With PET-OMat-S (machine-learned potential), we obtain for Ni1 Pt1 V1 [C2/c, no. 15] a volume of 13.1 Å^3/atom. With PBEsol, we obtain for a neutral B self-interstitial (B_i) in boron nitride [Cmc2_1, no. 36] (+1% biaxial strain in the (11-20) plane, 32-atom supercell) a total spin moment per cell of 0.906 μB and a largest local spin magnetic moment μ_spin of 0.330 μB. Calculations on a (11-20)-oriented ordered Ga0.25Al0.75Sb surface [R3m, no. 160] (4.4 Å thick) with PET-OMat-S (machine-learned potential) yield a surface formation energy of 0.44 J/m². With PBEsol, we obtain for a (11-20)-oriented As1 Cd2 Cl1 surface [P3m1, no. 156] (4.4 Å thick) a calculated lowest direct band-gap energy E_dir of 2.036 eV. Calculations on the (110) surface of AlSb [F-43m] (8.7 Å film) with CHGNet 0.3.0+D3(BJ) (machine-learned potential) yield a surface formation energy of 0.53 J/m². With PBEsol, we obtain for a (11-20)-oriented As1 Ga1 In1 P1 surface [R3m, no. 160] (6.1 Å thick) a mean nearest-neighbor separation of 2.433 Å, a distance between the top and bottom atomic planes of the slab of 4.827 Å and a closest atom–atom distance of 2.348 Å. Calculations on a (110)-oriented Cd1 Pb4 Te5 surface [I4/m, no. 87] (21.2 Å thick) with HSE06 yield a calculated lowest direct band-gap energy E_dir of 1.305 eV. With PBEsol, we obtain for Al8 Co3 Cu3 Pt2 [Pmm2, no. 25] a magnetic moment of 0.07 Bohr magnetons per atom. Calculations on Bi substituting for Mg in MgO [Fm-3m] (1 in 16) with SevenNet-l3i5 (machine-learned potential) yield a substitution energy E_sub of 8.29 eV. Experimentally, GeSe (orthorhombic (GeS-type, Pnma)) has an ionisation energy of 5.47 eV (photoemission). Calculations on a sheet of alpha-GeSe [Pnma] (2 layers) with HSE06@PBE yield a VBM depth below vacuum of 4.81 eV. Calculations on a (11-20)-oriented cadmium tin arsenide surface [R-3m, no. 166] (7.9 Å thick) with PBEsol yield a work function Φ of 4.69 eV. With PBEsol, we obtain for a (11-20)-oriented Gd1 Si1 Zn1 surface [P-6m2, no. 187] (6.1 Å thick) a magnetic moment of 2.42 Bohr magnetons per atom. Calculations on a (001)-oriented lithium nitride hydride surface [I4_1/a, no. 88] (7.4 Å thick) with rSCAN yield an electron affinity χ of 1.42 eV. With PBEsol, we obtain for CsKGe2I6 [R3m] a hole effective mass mh* harmonically averaged over directions of 0.101 m_e and a highest zone-center phonon frequency of the computed cell of 163.5 cm-1. Calculations on Ag incorporated on the Li sublattice (AgLi) in Hg3 Li1 [P6_3/mmc, no. 194] (+1.2% biaxial strain in the (0001) plane, 1/6 doping) with PBEsol yield a substitution energy E_sub of 1.17 eV. Calculations on a (001)-oriented Ge5 Pb1 surface [C2/m, no. 12] (9.8 Å thick) with RPBE+D3 yield a DOS within ~0.2 eV of EF of 0.335 states/eV per atom. Calculations on Au1 Pt1 [P-6m2, no. 187] with r2SCAN yield a DOS within ~0.2 eV of EF of 0.467 states/eV per atom and an average band velocity magnitude at EF of 7.930 10⁵ m/s. With r2SCAN, we obtain for PdSi [P213] a DOS within ~0.2 eV of EF of 0.293 states/eV per atom. Calculations on a neutral Ti antisite on the Hf site (TiHf) in C1 Hf1 N3 Ti3 [R3m, no. 160] (32-atom supercell) with r2SCAN yield a DOS within ~0.4 eV of EF of 0.356 states/eV per atom. Calculations on a (010)-oriented Ca1 F4 Mg1 surface [Cmmm, no. 65] (3.6 Å thick) with PBE yield a VBM depth below vacuum of 6.77 eV. As measured, Ge (Fd-3m) has a shear modulus of 54.8 GPa, a Young's modulus of 131.6 GPa (isotropic aggregate from single-crystal data), a C11 of 128.53 GPa (single crystal, 293 K, high purity), a C12 of 48.3 GPa (single crystal, 298 K), a C44 of 67.1 GPa (single crystal, 298 K) and a Poisson's ratio of 0.28. Calculations on germanium with CHGNet 0.3.0 (machine-learned potential) yield a G_VRH of 3.87 GPa, a Young's modulus (Voigt–Reuss–Hill average) of 11.33 GPa, an elastic stiffness coefficient c11 of 61.12 GPa, an elastic stiffness coefficient c12 of 49.95 GPa, an elastic stiffness coefficient c44 of 3.01 GPa and a Poisson's ratio (Hill) of 0.465. Calculations on Pt2SeSTe2 [P3m1] with r2SCAN+D3(BJ) yield a mass density of 9.660 g/cm^3, a mean nearest-neighbor separation of 2.581 Å, a mean nearest-neighbour (NN) distance of sulfur for a coordination number of 3 of 2.489 Å and a mean nearest-neighbour (NN) distance of selenium for a coordination number of 3 of 2.538 Å. With PBEsol, we obtain for Ag2 Al1 Ga1 Se2 Te2 [C2, no. 5] a ΔE_mix vs. I212121 AgAlSeTe and I212121 AgGaSeTe of 0.909 meV/atom. With PBEsol, we obtain for a neutral In monovacancy (VIn) (next to 3 As and 1 P) in As2 In3 P1 [P3m1, no. 156] (24-atom supercell) a mean outward displacement of first-shell atoms from the defect site of -0.328 Å and a maximum host-atom displacement of 0.341 Å. With MACE-MPA-0 (machine-learned potential), we obtain for a neutral O interstitial defect (O_i) in β-tin nitride (28-site supercell, μ_N at the N-rich limit) a defect formation energy of 0.17 eV. With LDA, we obtain for a nanosheet of Bi1 Sb1 Se3 [R3m, no. 160] (2L) a cleavage energy Ecl of 0.29 J/m². With PBEsol, we obtain for a neutral N self-interstitial (N_i) in N2 Sc1 Y1 [P4/mmm, no. 123] (32-atom supercell) (remark: doubtful: the cell isn't fully relaxed) a total spin moment per cell of 1.073 μB and a largest local spin magnetic moment μ_spin of 0.138 μB. With SevenNet-l3i5 (machine-learned potential), we obtain for Co9 Mo1 Ta2 [R-3m, no. 166] a ΔHf of -0.22 eV atom⁻¹. With HSE06@PBE, we obtain for Ba2HfO4 [I4/mmm] a calculated bandgap of 4.98 eV. Calculations on a neutral Pt antisite on the Ti site (PtTi) in Pt1 Si1 Ti1 [I-4m2, no. 119] (-0.8% biaxial strain in the (001) plane of the ordered structure, 24-atom supercell) with PBE (remark: doubtful: the moment doesn't fit the electron count, so bands are partly filled on this k-mesh) yield a total spin moment per cell of 1.028 μB and a largest local spin magnetic moment μ_spin of 0.224 μB. Calculations on a (110)-oriented nickel disilicide surface [Fm-3m, no. 225] (9.5 Å thick) with PBE (remark: doubtful: it includes the strain energy of another functional's geometry) yield a surface formation energy of 1.08 J/m². Calculations on Al2 In1 O6 Sc1 [Cm, no. 8] with MACE-MPA-0 (machine-learned potential) yield a B0 of 155 GPa.